Simulation summary

Calculations on SrCo2Ga2(100) surface (I4/mmm) (8.3 Å film) with DFT (PBEsol) (remark: doubtful) yield a density of states within about 0.2 eV of the Fermi energy of 1.089 states/eV per atom and a spin polarisation in the vicinity of the Fermi level of -41.22 %.

With r²SCAN+D3(BJ), we obtain for TaPdTe2 (P21/c) a lattice parameter a of 8.354 Å, a b lattice parameter of 6.341 Å, a c lattice constant of 8.333 Å, a mass per unit volume of 9.293 g/cm^3, a mean distance to the closest neighbouring atom of 2.688 Å and a β (conventional cell) of 118.5 degrees.

Calculations on Na2SrCoO4 (I-4) with PET-OMat-S+D3(BJ) (machine-learned potential) (remark: without LO-TO splitting) yield a highest optical phonon frequency at Γ of 678 cm-1.

With DFT (PBEsol), we obtain for neutral V_Fe in Cr2FeGaN (P4/mmm) (30-atom cell, from the pure elements) (remark: doubtful) a defect formation enthalpy ΔHf of 0.8 eV.

Calculations on neutral Vac_V (site 1 of 2) in V2W (P63/mmc) (36-atom cell) with r2SCAN meta-GGA yield an average outward displacement of the defect's nearest neighbors of -0.172 Å and a max. displacement of host atoms of 0.184 Å.

Calculations on neutral O_i in Hf2WIrO8 (Cmmm) (24-atom cell, from the pure elements) with r²SCAN+D3(BJ) yield a defect formation enthalpy ΔHf of -0.9 eV.

With PET-OMat-S (machine-learned potential), we obtain for Ti2HfIr2CoAlGa (I212121) (remark: doubtful: it relaxed to a cell whose proportions differ from the given one's by over 8%) an E_f of -0.6 eV per atom.

Calculations on Hf3MoS4Te2Se2 (Cm) with r2SCAN meta-GGA yield a mass per unit volume of 6.557 g/cm^3, a mean distance to the closest neighbouring atom of 2.556 Å, a lattice parameter a of 12.64 Å, a b lattice parameter of 7.542 Å, a c lattice constant of 7.451 Å and a β (conventional cell) of 123.3 degrees.

With HSE06 hybrid DFT, we obtain for PtAg2Cu3(110) surface (Pmmm) (4.4 Å film) (remark: doubtful) a density of states within about 0.2 eV of the Fermi energy of 0.243 states/eV per atom.

With DFT (PBEsol), we obtain for Ta2WCu(110) surface (P4/mmm) (11.5 Å film) an E_vac − EF of 4.9 eV.

With HISS, we obtain for Ga5AlPSb5 (P1) a calculated maximum bandgap in the neighbourhood of the Fermi energy of 0.521 eV and a calculated electronic gap between occupied and empty levels of 0.521 eV.

Calculations on HfZrSn6S16 (Cm) with r²SCAN+D3(BJ) (remark: doubtful) yield a hole conductivity effective mass (directional harmonic mean) of 0.426 mₑ.

Calculations on W5Mo (P4/mmm) with EAM (force field) yield an atomic volume of 16 Å³/atom.

With r2SCAN meta-GGA, we obtain for neutral V_Na in Na2CdBr4 (Cmmm) (28-atom cell) an average outward displacement of the defect's nearest neighbors of 0.030 Å and a max. displacement of host atoms of 0.100 Å.

In the lab, AgNbO3 (Pbcm) shows a volume of 12.15 Å³/atom (292 K, diffraction). Calculations on cubic AgNbO3 with r2SCAN meta-GGA yield an atomic volume of 12 Å³/atom.

Calculations on Co2Ag (P-3m1) with r2SCAN meta-GGA yield an E_f of 0.2 eV per atom.

Calculations on YPtPdIn (P63mc) with r2SCAN meta-GGA yield a lattice parameter a of 4.561 Å and a c lattice constant of 8.965 Å.

With DFT (PBEsol), we obtain for the (010) surface of Pd5Ni4 (Immm) (8.0 Å film) a density of states within about 0.2 eV of the Fermi energy of 1.744 states/eV per atom, a spin polarisation in the vicinity of the Fermi level of -73.48 % and a maximum spin magnetic moment on a single atom of 0.949 μB.

Calculations on neutral V_F in CsNaPbF6 (P312) (27-atom cell) with r²SCAN+rVV10 yield a calculated electronic gap between occupied and empty levels of 0.858 eV.

With r²SCAN+SOC, we obtain for In_Ag in AgCu6 (I4/mmm) (1 in 5) (remark: doubtful: it includes the strain energy of another functional's geometry) a substitution energy of -0.2 eV.

Calculations on TiTa2Te4(110) surface (C2/m) (10.4 Å film) with HSE06 hybrid DFT yield a net magnetization of 0.2 μB/atom.

With DFT (PBEsol), we obtain for the (010) surface of GaAl3P2Sb2 (Cm) (4.1 Å film) a calculated smallest valence-to-conduction band gap at the same k-point of 1.775 eV.

With HSE06 hybrid DFT, we obtain for Mg2ZnCoF8 (P-1) a maximum spin magnetic moment on a single atom of 2.784 μB.

With r2SCAN meta-GGA, we obtain for the (110) surface of ZrPtCuAl (F-43m) (8.9 Å film) a mean distance to the closest neighbouring atom of 2.616 Å, an extent of the slab's atomic coordinates along the surface normal of 7.069 Å and a shortest interatomic distance of 2.547 Å.